Computed values

[GFN1-xTB (tight binding)] TiVN2 (space group R-3m), (0001) plane strained biaxially by -0.75%: volume per atom = 8.2 Å³/atom
[PET-OMat-S (machine-learned potential)] SrAu2ZnSn (space group F222), I-4m2 order: volume per atom = 23.8 Å³/atom
[GFN1-xTB (tight binding)] bronze-phase TiO2, -1% [100] uniaxial strain: volume per atom = 10.5 Å³/atom; vs experiment: unstrained TiO2 (P42/mnm): volume = 10.41 Å³/atom (diffraction)
[SevenNet-l3i5 (machine-learned potential)] Sr3TiFe2O9 (space group P4/mmm): volume per atom = 12.1 Å³/atom